{"compound": "InGeTe₃", "space_group": "P3̄1m", "method": "HSE06+D3(BJ)", "mean electron effective mass [electron masses]": 0.38}
{"compound": "W₂GaSi₃", "space_group": "P4mm", "method": "DFT-r2SCAN", "lattice constant a [Å]": 3.218, "lattice constant c [Å]": 8.031}
{"compound": "La₈As₅S₃", "space_group": "R3̄m", "system": "neutral V(As) defect (site 2 of 3), 32-atom simulation cell", "method": "DFT-HSE06", "density of states within about 0.4 eV of the Fermi level [states/eV per atom]": 0.344}
{"compound": "Fr₃IrF₆", "space_group": "Fm3̄m", "system": "neutral Irᵢ defect, 30-atom simulation cell", "method": "DFT-HSE06", "remark": "doubtful", "calculated widest gap near the Fermi level [eV]": 1.839}
{"compound": "ordered Sn₀.₅Ge₀.₅Se", "system": "Br(Se) defect (next to 2 Ge and 1 Sn) in a sheet, substituted fraction x = 1/16", "method": "DFT-HSE06", "remark": "doubtful: it relaxed to a cell whose proportions differ from the given one's by over 8%", "work function [eV]": 4.20}
{"compound": "ordered CdGeP₁.₅As₀.₅", "space_group": "C2", "method": "DFT-r2SCAN", "hole mass (harmonic mean over directions) [m_e]": 0.155, "shear modulus (Hill average) [GPa]": 36.93, "Young's modulus (Hill average) [GPa]": 94.42, "Poisson's ratio (Hill average)": 0.278, "longitudinal speed of sound in a polycrystal [km/s]": 4.991, "transverse speed of sound in a polycrystal [km/s]": 2.766}
{"compound": "Ti2Ni-type Hf₂Rh", "system": "Ta(Hf) defect (6-fold site), substituted fraction x = 1/16", "method": "rVV10", "density of states within about 0.4 eV of the Fermi level [states/eV per atom]": 0.960}
{"compound": "L10 FeNi", "space_group": "P4/mmm", "method": "WC", "net magnetic moment [μB per atom]": 1.63, "measured": "Fe0.5Ni0.5 (alloy, Fm-3m): saturation moment per atom 1.69 μB (experimental value quoted from Swartzendruber et al.)"}
{"compound": "ordered CdS₀.₂Se₀.₆Te₀.₂ (112̄0) surface", "space_group": "R3m", "system": "6.5 Å thin film", "method": "DFT-PBEsol", "calculated band gap [eV]": 1.49}
{"compound": "ordered SnS₁.₅Te₀.₅", "space_group": "P1", "system": "neutral Oᵢ defect, 24-atom simulation cell", "method": "HSE06+D3(BJ)", "density of states within about 0.4 eV of the Fermi level [states/eV per atom]": 0.097}
{"compound": "Cs₂K₃NaI₆", "space_group": "Cm", "method": "MACE-MPA-0 (machine-learned potential)", "formation energy [eV per atom]": -1.59}
{"compound": "ordered InP₀.₈₇₅As₀.₁₂₅", "space_group": "Pmmm", "system": "Sn(In) defect (site 1 of 4), substituted fraction x = 1/16", "method": "DFT-r2SCAN", "substitution energy [eV]": 0.14}
{"compound": "MgInBr3", "space_group": "Pnma", "system": "(010) surface, 5.9 Å film", "method": "SOGGA", "calculated band gap [eV]": 3.31}
{"compound": "AgCuF₆", "space_group": "P312", "method": "r2SCAN+D4", "largest spin moment on one atom [μB]": 1.060}
{"compound": "Ni5As2", "space_group": "Ibam", "method": "DFT-PBEsol", "formation energy [eV per atom]": -0.27, "measured": "Ni5As2 (P63cm): formation enthalpy -251.1 kJ/mol, or -0.37178 eV/atom (single crystal, 298.15 K)"}
{"compound": "La₂Ir₃PtSn₄", "space_group": "P4̄m2", "method": "rev-vdW-DF2", "density of states within about 0.4 eV of the Fermi level [states/eV per atom]": 0.664}
{"compound": "Hf₂Zr₂S₅O", "space_group": "Cm", "method": "MACE-MPA-0 (machine-learned potential)", "remark": "doubtful: the cell and its end members may not have kept one structure", "energy of mixing from HfZrS3 and HfZrO3 in the C2/m structure [meV/atom]": 12.48}
{"compound": "LaNiO₆I (112̄0) surface", "space_group": "P312", "system": "10.4 Å thin film", "method": "PBEsol+DMFT", "largest lasting moment of a d shell in the paramagnet [μB]": 1.111, "largest instantaneous moment of a d shell [μB]": 1.435}
{"compound": "Sr2LaAg6", "system": "(10-10) film, about 14 Å thick ({11-20} on the underlying hexagonal axes)", "method": "DFT-PBEsol", "work function [eV]": 3.28}
{"compound": "Sr2ScSbO6", "space_group": "P21/c", "system": "(010) surface, 5.7 Å film", "method": "DFT-PBEsol", "electron affinity [eV]": 2.52}
{"compound": "MnZn₃Te₄", "space_group": "P4̄2m", "system": "Ga(Zn) defect (site 2 of 2), substituted fraction x = 1/12", "method": "DFT-PBEsol", "lattice constant a [Å]": 6.115, "lattice constant c [Å]": 6.077, "mean distance from the doped site to its 4 nearest neighbours [Å]": 2.710, "change in volume per atom [%]": 0.360}
{"compound": "HfCrRuAl (110) surface", "space_group": "F4̄3m", "system": "6.6 Å thin film", "method": "DFT-r2SCAN", "largest spin moment on one atom [μB]": 3.584}
{"compound": "Cs₄RuO₄ (001) surface", "space_group": "I4/m", "system": "5.9 Å thin film", "method": "r2SCAN+D3(BJ)-ATM", "remark": "not the ground state", "largest spin moment on one atom [μB]": 1.164}
{"compound": "Sc₆SiSe₅ (010) surface", "space_group": "C2/m", "system": "17.2 Å thin film", "method": "DFT-PBEsol", "density of states within about 0.2 eV of the Fermi level [states/eV per atom]": 0.560}